DFT results

| Compound | Symmetry | System | Theory | V/N [Å³ per atom] | experiment |
|---|---|---|---|---|---|
| rhombohedral Zn7S2Se5 | R3m | +0.75% strain applied along the [0001] axis | DFT-LDA | 21.0 | - |
| tetragonal SrCaRu2O6 | I-42m | (001) in-plane biaxial strain of -2.4% | GGA-PBEsol | 11.2 | - |
| antiperovskite La3InN | Pm-3m | - | GGA-PBE | 27.1 | volume 26.96 Å³/atom (diffraction) |
| LaYO3 | P-3m1 | +1.2% biaxial strain in the (0001) plane | RPBE+SOC | 15.8 | - |
| trigonal W2MoS6 | P3m1 | (0001) in-plane biaxial strain of -3% | PET-MAD-S 1.6+D3(BJ) (machine-learned potential) | 17.0 | - |
| ScAlTe2H2 | Pmm2 | at 4 GPa | GGA-PBEsol | 15.7 | - |
| trigonal HfOTe | P3m1 | - | r2SCAN+rVV10 | 19.8 | - |
| tetragonal Pb3SnS4 | P4/mmm | - | GGA-PBEsol | 25.2 | - |
| TiRuNiSi2 | I-4m2 | - | PET-OMat-S (machine-learned potential) | 14.1 | - |
| monoclinic MgSnZn2O4 | C2/m | at 4 gigapascals | r²SCAN | 11.4 | - |
| monoclinic Mg5Cd2O7 | C2/m | - | GGA-PBEsol | 10.5 | - |
| inverse perovskite Ti3AlN | - | - | DFT-LDA | 13.4 | - |
| orthorhombic Hf2ZrTi2N5 | Imm2 | (100) in-plane biaxial strain of +1.6% | DFT-LDA | 10.8 | - |
| monoclinic Zn2Al5 | C2/m | (001) in-plane biaxial strain of +3% | GGA-PBE | 16.9 | - |
| monoclinic Hf3NbC2N2 | Cm | -3% strain applied along the [001] axis | PET-MAD-S 1.6 (machine-learned potential) | 11.7 | - |
| CoAl3 | Pm-3m | +3% uniaxial strain along [111] | GGA-PBEsol | 13.5 | - |
| trigonal HfZrCl6 | P312 | - | DFT-LDA | 21.4 | - |
| trigonal GeSi5 | P3m1 | (0001) in-plane biaxial strain of +1.5% | GFN1-xTB (tight binding) | 22.8 | - |
| tetragonal palladium monoselenide (PdSe) | P4_2/mmc | - | DFT-LDA | 20.9 | PdSe (P42/mbc): volume 19.50 Å³/atom (153 K, diffraction) |
| Sr2FeSO6 | Fm-3m | - | GGA-PBEsol | 10.8 | - |
| tetragonal Sr2TaPbO6 | P4/mmm | at 5 gigapascals | r²SCAN | 14.6 | - |
| MoSnN2 | R-3m | at 7.5 GPa | MACE-MPA-0 (machine-learned potential) | 11.6 | - |
| cubic GaGe3 | Fm-3m | - | r²SCAN | 18.5 | - |
| hexagonal Mg3ZnO4 | P-6m2 | - | GGA-PBE | 11.5 | - |
| monoclinic ZrTiS4 | P2_1/m | - | GGA-PBEsol | 18.3 | - |
| hexagonal PbHgSSe | P6_3mc | - | DFT-LDA | 27.4 | - |
| monoclinic Li2TaNbO6 | C2 | (100) in-plane biaxial strain of -0.5% | GGA-PBEsol | 11.8 | - |
| trigonal MgZn2S2Se | P3m1 | (0001) in-plane biaxial strain of -1.5% | revPBE | 22.4 | - |
| CuPt-ordered InAlP2 | R3m | - | MS2 | 22.9 | - |
| tetragonal MoO2Se | P4/mmm | - | revPBE | 18.6 | - |
| rhombohedral diantimony tritelluride (Sb2Te3) | R-3m | at 8 gigapascals | PET-MAD-S 1.6+D3(BJ) (machine-learned potential) | 27.7 | Sb2Te3 (R-3m) at ambient pressure: volume 31.97 Å³/atom (302 K, diffraction) |
| rhombohedral Na2TaSbO6 | R-3 | at 9 gigapascals | SevenNet-0+D3(BJ) (machine-learned potential) | 11.1 | - |